Q: What does HISS give for the MgHg2S3(010) surface in Imm2 (6.1 Å film)?
A: The CBM depth below vacuum is 3.97 eV.

Task: estimate the rVV10 result for a two-dimensional structure of Hf2ZrSnS8 in C2/m (1 layer).
Answer: CBM depth below vacuum 5.75 eV

Task: estimate the HSE12 result for the CaAgSb(010) surface in Pnma (9.1 Å film).
Answer: CBM depth below vacuum 2.92 eV

Q: What does rev-vdW-DF2 give for a two-dimensional structure of AuPS2 in Pm (3 layers) (remark: doubtful)?
A: The CBM depth below vacuum is 4.33 eV.

Q: What does GGA-PBEsol give for the Hg2SiTe4(101) surface in I-42m (11.1 Å film)?
A: The CBM depth below vacuum is 3.97 eV.

Q: What does HSE06+D3 give for a two-dimensional structure of ScOI (scandium oxyiodide) in C2/m (2 layers)?
A: The CBM depth below vacuum is 3.24 eV.

Q: What does mBEEF give for a two-dimensional structure of HfSe3 (hafnium triselenide) in P21/m (2 layers)?
A: The CBM depth below vacuum is 5.04 eV.

Task: estimate the HISS result for the scheelite YLF(001) surface (13.3 Å film).
Answer: CBM depth below vacuum 1.18 eV

Q: What does BEEF-vdW give for the (010) surface of Ba3Cu2O5 in Immm (6.1 Å film)?
A: The CBM depth below vacuum is 3.27 eV.

Q: What does r²SCAN give for the SrCuBiS3(010) surface in P21/m (3.9 Å film)?
A: The CBM depth below vacuum is 2.86 eV.

Task: estimate the GGA-PBEsol result for the TeSe(100) surface in P212121 (9.5 Å film).
Answer: CBM depth below vacuum 4.62 eV

Q: What does r2SCAN+SOC give for the (11-20) surface of InAsF6 in R-3 (11.4 Å film)?
A: The CBM depth below vacuum is 3.79 eV.

Q: What does HSE give for the (110) surface of BeHgS2 in I-42d (5.8 Å film)?
A: The CBM depth below vacuum is 3.59 eV.

Q: What does GGA-PBEsol give for a (100)-oriented film of AgZn2GaS4 (about 11 Å thick ({110} on the underlying tetragonal axes), with O for the outermost S)?
A: The CBM depth below vacuum is 4.75 eV.

Q: What does r²SCAN give for the FrPbBi(010) surface in Imm2 (14.3 Å film)?
A: The CBM depth below vacuum is 2.74 eV.

Task: estimate the HSE result for the (100) surface of InAl2Sb3 in C2 (20.0 Å film).
Answer: CBM depth below vacuum 3.80 eV

Task: estimate the HSE06+D3(BJ) result for a two-dimensional structure of RuSe2 (ruthenium diselenide) in C2/m (2 layers) (remark: doubtful: this k-mesh is coarse for a metal).
Answer: CBM depth below vacuum 4.50 eV

Q: What does HSE give for the (100) surface of GaMoO4F in P4/nmm (10.2 Å film)?
A: The CBM depth below vacuum is 4.51 eV.

Q: What does r2SCAN+rVV10 give for the HCdOF(100) surface in Pmn21 (12.1 Å film)?
A: The CBM depth below vacuum is 3.92 eV.

Task: estimate the r²SCAN result for a (100)-oriented film of CsCdAs (about 9 Å thick (on the ordered crystal's own axes)).
Answer: CBM depth below vacuum 2.16 eV

Q: What does N12-SX give for a substitutional selenium impurity at the fluorine site (2-fold site) in a sheet of PtOF2 (1 in 16) (remark: doubtful)?
A: The CBM depth below vacuum is 6.71 eV.

Task: estimate the optPBE-vdW result for the (10-10) surface of Pb6STe5 in P-3m1 (7.8 Å film).
Answer: CBM depth below vacuum 4.36 eV

Q: What does GGA-PBEsol give for the CaLaAsSe(11-20) surface in R3m (8.6 Å film)?
A: The CBM depth below vacuum is 3.05 eV.

Q: What does HISS+SOC give for the ordered Rb0.8K0.2F(100) surface in I4/mmm (7.9 Å film)?
A: The CBM depth below vacuum is 0.59 eV.

Task: estimate the HLE17 result for the In2AlAs3(10-10) surface in P63mc (10.9 Å film).
Answer: CBM depth below vacuum 5.00 eV

Q: What does GGA-PBEsol give for the LaZnPO(101) surface in P4/nmm (10.9 Å film)?
A: The CBM depth below vacuum is 1.91 eV.

Task: estimate the r²SCAN result for the KRuTeO6(11-20) surface in P312 (5.2 Å film) (remark: not the ground state).
Answer: CBM depth below vacuum 4.00 eV

Q: What does GGA-PBEsol give for the (11-20) surface of B4PAsSb2 in R3m (7.0 Å film)?
A: The CBM depth below vacuum is 4.76 eV.

Experimentally, CdS (P63mc) has an electron affinity of 4.8 eV (single crystal, photoemission).
Q: What does HSE give for a (110) slab of CdS (cadmium sulfide) in P42/mnm (12.5 Å film)?
A: The CBM depth below vacuum is 4.82 eV.

Task: estimate the HSE result for a substitutional vanadium impurity at the hafnium site (next to 6 S) in a sheet of Hf2SnS5Se (1 in 6).
Answer: CBM depth below vacuum 5.71 eV

Q: What does HISS+SOC give for a (100) slab of Li3NbO4 (lithium orthoniobate) in I4/mmm (6.1 Å film)?
A: The CBM depth below vacuum is 3.72 eV.

As measured, NaCl (Fm-3m) has an electron affinity of 0.5 eV.
Q: What does GGA-PBEsol give for the rock-salt sodium chloride(001) surface in Fm-3m (14.0 Å film)?
A: The CBM depth below vacuum is 1.66 eV.